When Ba1 Pd1 Sb1 [P-6m2] (with the lattice vectors of BaPdAs) is calculated with r2SCAN, the calculated E_g is 0.00 eV.

When Hf2 N6 Nb3 Ta1 [R32] is calculated with r²SCAN+SOC, the calculated E_g is 0.00 eV.

We ran LC-ωPBE on Al2 Ba1 Se4 [Cccm] and found that its calculated E_g is 8.88 eV.

We ran HSE06 on beta-SbO2 and found that its calculated E_g is 3.45 eV. Experiment gives SbO2 (phase not stated) an optical gap of 2.95 eV (UV spectroscopy).

We ran HSE12s on Ba1 Cu2 Mg1 [R-3m] (with the lattice vectors of BaMgAu2) and found that its calculated E_g is 0.00 eV.

We ran DD-PBE0 on ordered NaBr0.5Cl0.5 [Cmmm] and found that its calculated E_g is 8.17 eV.

We ran HISS on ScCo2Sn [Fm-3m] and found that its calculated E_g is 0.00 eV.

We ran r2SCAN on Ag1 Li2 Na3 Sb2 [P3m1] and found that its calculated E_g is 0.58 eV.

We ran MS-B86bl on ordered Hg0.5Zn0.5Te [R3m] and found that its calculated E_g is 0.00 eV.

We ran PBEsol on Ru3 Zn1 [P4/mmm] and found that its calculated E_g is 0.00 eV.

We ran HSE03 on wurtzite AlAs [P6_3mc] (under 4 GPa pressure) and found that its calculated E_g is 2.22 eV. In experiments on AlAs (F-43m) at ambient pressure, the band gap is 2.16 eV.

We ran HISS on Mg1 Rh1 Sc1 Sn1 [F-43m] and found that its calculated E_g is 0.00 eV.

We ran r2SCAN on Ag3 P1 S4 [I-42m] and found that its calculated E_g is 1.40 eV. Experimentally, Ag3 P1 S4 (Pmn21) has a band gap of 2.43 eV (powder, diffuse reflectance).

When SrZnSi2N4 [I-4] is calculated with Hartree-Fock, the calculated E_g is 10.79 eV.

When Ag2 Be1 Pb1 Se4 [I-4] is calculated with HISS+SOC, the calculated E_g is 1.10 eV.

We ran r2SCAN on Cd3Hg2S4Te [Imm2] (+3% biaxial strain in the (100) plane, other dimensions held) (remark: doubtful: the gap is so narrow that the bands may be crossed or inverted) and found that its calculated E_g is 0.02 eV.